r2SCAN+rVV10 run on monoclinic BPSe2S2 in C2 finished: cell volume per atom = 20.6 Å3/atom
HSE06, with the vacuum from r2SCAN+rVV10 run on monoclinic TaOAt2 (100) in C2/m finished: HSE06 ionization potential = 4.76 eV, HSE06 electron affinity of the most stable surface = 3.37 eV
VASP (PBE) run on NV⁻ in diamond with cap Si+Si and side Si at (−0.8, −0.8, 0)% strain finished: D value = 3093 MHz, transverse anisotropy parameter E = 366 MHz, ¹³C isotropic hyperfine constant a at the C1 site = 109 MHz, dipolar hf parameter b (¹³C, C1) = 21.6 MHz
r2SCAN+rVV10 run on monoclinic Na2DyCl5 in P21/c finished: E_form = -2.40 eV per atom
the study of a defect (r2SCAN+rVV10, against HSE06's band edges) run on RbPrSe2 in R-3m, interstitial H finished: defect formation energy E_f (EF at midgap, most favorable chemical potentials) = 1.67 eV
r2SCAN+rVV10 run on hexagonal RaAuBi in P63/mmc finished: density = 10.22 g/cm^3, energy above the convex hull of competing phases = 8 meV per atom, cohesive energy Ec = 3.51 eV per atom, density of states at the Fermi level = 0.04 per eV per atom
DFT (r2SCAN) run on Si: the Si(001) surface with 3 O and 1 H added, structure ead46a finished: E − E_start = -0.37 eV
DFT (r2SCAN) run on cubic LaIrSi in P213 finished: density = 9.06 g/cm^3, energy above the convex hull of competing phases = -68 meV per atom, cohesive energy Ec = 6.33 eV per atom, density of states at the Fermi level = 0.30 per eV per atom
Our DFT code (r2SCAN) run on GaAs doped to 10^19 cm⁻³ with zinc, grown at 600 °C in 10^−1 bar of hydrogen with the anion chemical potential a fraction 0.5 of the way from the anion-poor to the anion-rich limit, and subsequently annealed at 450 °C (remark: an upper limit) finished: common logarithm of the compensating charge per cubic centimetre = 12
DFT (r2SCAN) run on tetragonal Gd5Ni3 in I4/mcm finished: density = 8.68 g/cm^3, energy above the convex hull of competing phases = 47 meV per atom, cohesive energy Ec = 4.45 eV per atom, density of states at the Fermi level = 0.87 per eV per atom
HSE06+D3 run on defect chalcopyrite CdGa2Se4 in I-4 finished: net spin moment = 0.00 μ_B/atom
DFT (r2SCAN) run on trigonal NaCaErF6 in P3 finished: cell volume per atom = 11.9 Å3/atom
r2SCAN+rVV10 run on orthorhombic ThN2H2 (100) in Pnma finished: surface energy σ = 0.67 J/m2
TASK run on spinel Li2ZnCl4 finished: computed TASK lowest direct band gap minus fundamental band gap = 0.00 eV
DFT (r2SCAN) run on cubic Ni2ZrAl in Fm-3m finished: density = 6.95 g/cm^3, energy above the convex hull of competing phases = -9 meV per atom, cohesive energy Ec = 5.25 eV per atom, density of states at the Fermi level = 0.78 per eV per atom
DFT (r2SCAN) run on orthorhombic Rh2GaSn3 in Cmmm finished: cell volume per atom = 19.1 Å3/atom
r2SCAN+rVV10 run on cubic perovskite LiSrH3 finished: E_form = -0.63 eV per atom
hybrid DFT (HSE06) run on zinc-blende BeTe finished: cell volume per atom = 22.4 Å3/atom
G₀W₀@r2SCAN run on PbBiSbO6 in P312 finished: quasi-particle gap from single-shot GW = 2.84 eV
r2SCAN+rVV10 run on hexagonal Ba3Ag4S5 in P63/mmc finished: cell volume per atom = 25.1 Å3/atom
band alignment in G0W0 (on r2SCAN's bands) run on SnGeO4 in P21/c, (11-1) surface finished: E_vac − E_VBM at the G0W0 level = 9.24 eV, one-shot GW electron affinity at the most stable facet = 5.60 eV
Our DFT code (r2SCAN, Freysoldt) run on 3-fold coordinated VO in HfO2 for Δμ(O) = −2.6 eV (remark: Fermi level 2 eV below the conduction edge) finished: formation energy E_f = 3.27 eV
DFT (r2SCAN) run on MnP-type IrSi finished: E_form = -0.73 eV per atom [experimental value: formation enthalpy -128.8 kJ/mol (powder, high-temperature direct synthesis calorimetry)]
vdW-DF-cx run on ilmenite-type TiSnO3 in R-3 finished: E_form = -2.44 eV per atom
DFT (r2SCAN) run on cubic PaRu3C in Pm-3m finished: E_form = -0.33 eV per atom
r2SCAN+rVV10 run on Tl2Pt2O7 pyrochlore finished: E_form = -0.91 eV per atom
DFT (r2SCAN) run on hexagonal CaAlSi in P63/mmc, treated as non-magnetic finished: cell volume per atom = 22.1 Å3/atom
the free ion's multiplets run on rhombohedral EuCu4As2 in R-3m finished: effective magnetic moment of the free f ion at room temperature = 7.9 Bohr magnetons
RPBE run on hexagonal YPd2Al3 (10-10) in P6/mmm finished: adsorption energy of atomic carbon at the GGA-RPBE level = 2.01 eV
DFT (PBE) run on tetragonal Th2Sn in I4/mcm finished: net spin moment = 0.00 μ_B/atom
DFT (r2SCAN) run on cubic HoOF in P-43m (remark: 4f moments left out) finished: net spin moment = 0.00 μ_B/atom
DFT (r2SCAN) run on tetragonal CsIrGe in I4/mmm finished: density = 5.85 g/cm^3, energy above the convex hull of competing phases = -77 meV per atom, cohesive energy Ec = 4.24 eV per atom, density of states at the Fermi level = 0.30 per eV per atom